Q: What does PET-OMAD-S (machine-learned potential) give for Ag2Cl3 [R-3c]?
A: The formation enthalpy is -0.42 eV per atom.

Q: What does PBEsol give for In1 N5 Sc4 [C2/m]?
A: The formation enthalpy is -1.60 eV per atom.

Q: What does PBE give for C1 Ge1 Pb2 [P4̄m2]?
A: The V/N is 25.9 Å3/atom.

Q: What does MACE-MPA-0 (machine-learned potential) give for PbMnTe2 [C2/m]?
A: The Hill shear modulus is 18.91 GPa, the polycrystalline Young's modulus (Hill) is 49.72 GPa, the frequency of the highest optical mode at Γ in the computed cell is 128.6 cm-1, the Voigt-Reuss-Hill Poisson ratio ν_VRH is 0.315, the polycrystalline longitudinal sound velocity is 3.113 km/s and the polycrystalline shear wave velocity is 1.619 km/s.

Task: estimate the r2SCAN+D3(BJ)-ATM result for α-trisilicon tetranitride ((0001) in-plane biaxial strain of -2.4%).
Answer: computed minimum direct band gap 5.862 eV
Experimentally, unstrained Si3N4 (P31c) has an optical gap of 5.6 eV (powder, diffuse reflectance edge).

Task: estimate the HSE06@PBE result for scheelite strontium tungsten oxide [I4₁/a] ((001) in-plane biaxial strain of -3%).
Answer: computed electronic band gap 6.33 eV

Task: estimate the HSE06@PBE result for Ge2 O8 Si1 Sn1 [P1] ((001)-plane biaxial strain: -2.25%, cell clamped out of plane).
Answer: computed minimum direct band gap 5.226 eV

Task: estimate the PBE result for As1 Ga3 Sb2 [P3m1].
Answer: lattice parameter a 4.294 Å, lattice parameter c 10.51 Å, crystallographic density D_x 5.221 g/cm³ and mean NN distance 2.589 Å

Q: What does SevenNet-l3i5 (machine-learned potential) give for zinc silicon nitride [P3m1]?
A: The lowest ω_opt(Γ) (< 0 if imaginary) is 165.8 cm-1.

Q: What does MS2 give for Al2 Cd1 Ga2 Mg1 O8 [Imm2] (uniaxially strained by +1% along [100])?
A: The effective mass of electrons is 0.28 m0.

Task: estimate the PBE result for TaHfMoC3 [P3m1].
Answer: V/N 11.3 Å3/atom

Task: estimate the PBEsol result for CdZnW2O8 [P2].
Answer: V/N 11.7 Å3/atom

Task: estimate the HSE06 result for 24R-carborundum.
Answer: computed minimum direct band gap 3.837 eV
Experiment gives SiC (cubic, F-43m) a smallest direct gap of 6.0 eV (300 K).

Task: estimate the PBE result for Co9S8 [Fm-3m].
Answer: lattice parameter a 9.789 Å, crystallographic density D_x 5.571 g/cm³, mean NN distance 2.144 Å, minimum distance from S to its nearest neighbors 2.095 Å and longest center-to-vertex distance in the S coordination polyhedron 2.335 Å
As measured, it has a = 9.932 Å (pentlandite type, cubic) and a density of 5.22 g/cm³ (cobalt pentlandite, from X-ray cell, natural mineral).

Q: What does PBE give for LiCoF4 [P21/c] (-2% uniaxial strain along [100]) (remark: not the ground state)?
A: The longest center-to-vertex distance in the Li coordination polyhedron is 2.118 Å and the strain averaged over the two transverse directions is 0.563 %.

Task: estimate the PBEsol result for L12 Ni₃Ge [Pm3̄m].
Answer: K_0 221 GPa

Task: estimate the PBEsol result for La1 Zn1 [Pm3̄m].
Answer: formation enthalpy -0.28 eV per atom
As measured, it has a formation enthalpy of -59.99 kJ/mol (powder, 298 K, solution calorimetry in liquid tin).

Q: What does PET-MAD-S 1.6 (machine-learned potential) give for Ge4 Pb1 Se2 Te3 [Cm]?
A: The formation enthalpy is -0.16 eV per atom.

Task: estimate the r2SCAN result for PbTiO3 [R3m].
Answer: computed minimum direct band gap 2.576 eV

Task: estimate the r2SCAN result for Si2 Ta1 Zr1 [Pmm2] (at a pressure of 2.5 GPa).
Answer: density of states N(E) averaged over approximately E_F ± 0.4 eV 0.430 states/eV per atom

Q: What does MACE-MPA-0 (machine-learned potential) give for magnesium germanium nitride [R3m]?
A: The Hill shear modulus is 64.12 GPa, the polycrystalline Young's modulus (Hill) is 163.9 GPa, the elastic stiffness c11 is 238.6 GPa, the elastic stiffness c12 is 75.81 GPa, the elastic stiffness c13 is 50.36 GPa and the elastic stiffness c33 is 277.7 GPa.

Task: estimate the MACE-MPA-0 (machine-learned potential) result for HfTiSi2 [P21/m] (-2.4% uniaxial strain along [001], other dimensions held).
Answer: E_strain 6.707 meV atom⁻¹ and uniaxial normal stress (compression negative) -5.670 GPa

Q: What does r2SCAN give for zirconium(IV) silicate [C2/m]?
A: The V/N is 12.2 Å3/atom.
In experiments on ZrSiO4 (I41/amd), the volume is 10.94 Å³/atom (diffraction).

Task: estimate the PBE result for Al1 In3 P4 [P4̄3m] ((001) in-plane biaxial strain of -1.2%).
Answer: orientationally averaged effective hole mass (harmonic average) 0.207 m0, E_strain 2.184 meV atom⁻¹ and average in-plane normal stress (+ tensile, − compressive) -1.177 GPa